Simulation summary

cubic ordered Ga0.25Sc0.75N (P-43m, cubic); SevenNet-l3i5 (machine-learned potential); lowest optical phonon at the zone centre (negative if imaginary): 187.9 cm⁻¹
trigonal FeMnNi9Pt (P3m1, trigonal); DFT-PBEsol; lattice constant a: 5.004 Å; lattice constant c: 6.130 Å; density: 10.42 g/cm³; mean distance to the nearest neighbour: 2.464 Å; shortest distance from Ni to its first shell of neighbours: 2.436 Å; longest distance from Ni to its first shell of neighbours: 2.542 Å
monoclinic Al2NbO8Sb (Cm, monoclinic); DFT-PBEsol; computed band gap: 2.94 eV
orthorhombic HfNb3Si4 (Pmmm, orthorhombic); DFT-PBEsol; density of states within about 0.2 eV of the Fermi level: 0.463 states/eV per atom
cubic ordered Ge0.5Si0.5O2 (F-43m, cubic); DFT-PBEsol; volume: 18.8 Å³ per atom
ordered Hf0.5Zr0.5S2, nanosheet, uniaxial strain ε_xx = +2.4%, x ∥ shortest lattice vector; DFT-PBEsol; computed smallest direct gap: 1.103 eV
monoclinic Pt3Se2Te4 (C2/m, monoclinic), 50% unlike-species pairs, C2/m ordering; r2SCAN+D3(BJ); volume: 23.9 Å³ per atom
tetragonal Cu2Ni (I4/mmm, tetragonal); DFT-PBEsol; energy of formation: 0.01 eV per atom
trigonal lanthanum(III) oxide (P-3m1, trigonal), +2.4% (10-10) biaxial strain; GW (G₀W₀@PBE); computed band gap: 5.28 eV [measured: unstrained La2O3 (P-3m1): band gap 6.0 eV]
rhombohedral lithium hydroxide (R3m, rhombohedral); PBE+D3; volume: 7.7 Å³ per atom [measured: LiOH (P4/nmm): volume 9.08 Å³/atom (diffraction)]
monoclinic CoF6KV (C2/c, monoclinic); DFT (r2SCAN); net moment: 0.00 μB per atom
tetragonal Ni2PdPt (I4/mmm, tetragonal), keeping the CoPdNi2 lattice; DFT-PBE; mean distance to the nearest neighbour: 2.577 Å; mean distance from the Pt site to its 12 nearest neighbours: 2.578 Å
orthorhombic ordered Ta0.2Nb0.8C (Amm2, orthorhombic); DFT (r2SCAN); energy of formation: -0.27 eV per atom
monoclinic GeMg2N4Sn (Pc, monoclinic), +1% (001) biaxial strain; DFT-PBE; computed smallest direct gap: 1.607 eV
rhombohedral CdS2Sn (R3m, rhombohedral), +1.5% axial strain along [1-100] at fixed cross-section; r2SCAN+rVV10; hole mass (harmonic mean over directions): 0.531 m_e; energy relative to the unstrained cell: 0.702 meV/atom; uniaxial stress, positive in tension: 0.746 GPa
monoclinic ordered Sn0.25Ge0.75Se (C2/m, monoclinic); AM05; computed band gap: 0.00 eV
HfTiO4 (Pmmm), -2.4% uniaxial strain along [100]; DFT-PBEsol (remark: doubtful); mean electron mass: 0.94 electron masses
tetragonal Ba2HfO6Pb (P4/mmm, tetragonal), uniaxial strain ε = +2.4% along [001]; DFT (r2SCAN); volume: 15.3 Å³ per atom
orthorhombic tantalum(V) oxide (Pmmn, orthorhombic); mBJ (remark: doubtful); hole mass (harmonic mean over directions): 2.829 m_e
hexagonal ordered Sc0.5Al0.5N (P-6m2, hexagonal); DFT-PBE; hole mass (harmonic mean over directions): 0.372 m_e
rhombohedral Ge2Li2MgPb (R3m, rhombohedral); DFT (r2SCAN); density of states within about 0.2 eV of the Fermi level: 0.181 states/eV per atom
monoclinic CdMgO6Zn4 (Cm, monoclinic); DFT-PBEsol; mean electron mass: 0.15 electron masses
rhombohedral B4MnTa (R3m, rhombohedral), -2% (0001) biaxial strain; MACE-MPA-0 (machine-learned potential); volume: 8.6 Å³ per atom
Mg4Ag3Au (Im-3m), -0.75% biaxial strain in the (001) plane; MACE-MPA-0 (machine-learned potential); volume: 18.2 Å³ per atom
rhombohedral AgLiNbO6Ta (R3, rhombohedral), keeping the NaLiTaNbO6 lattice; SCAN (remark: doubtful); hole mass (harmonic mean over directions): 1.939 m_e
Ta2TiSi6 (C222), -1% uniaxial strain along [010]; DFT-PBEsol; volume: 14.0 Å³ per atom
niobium disulphide, nanosheet; DFT-PBEsol; work function: 5.41 eV
monoclinic Al3As2GaP2 (Pm, monoclinic), uniaxial strain ε = +1.6% along [001]; GFN1-xTB (tight binding); energy relative to the unstrained cell: 1.541 meV/atom; uniaxial stress, positive in tension: 1.425 GPa
cubic AgBr6Cs2Ga; DFT-PBE (remark: doubtful: the cell is unstable against strain in DFT); elastic constant C11: 3.28 GPa; elastic constant C12: 32.81 GPa; elastic constant C44: 10.02 GPa
germanium monoselenide, nanosheet, in-plane uniaxial ε = +1.6%, ⊥ shortest lattice translation, other dimensions kept constant; DFT-PBEsol (remark: doubtful); hole mass (harmonic mean over directions): 1.661 m_e
rhombohedral Al2HfO6Sr (R32, rhombohedral), at 4.5 GPa; DFT-PBE; volume: 10.3 Å³ per atom
rhombohedral BiLi2NbO6 (R3, rhombohedral); CHGNet 0.3.0 (machine-learned potential) (remark: without LO-TO splitting); top optical phonon: 733 cm⁻¹